Computed values

TaTe2 (R3m) (at 6 GPa) was studied in r2SCAN+D3(BJ), where its volume equals 24 Å³ per atom. In experiments on TaTe2 (C2/m) at ambient pressure, the volume is 26.32 Å³/atom (diffraction).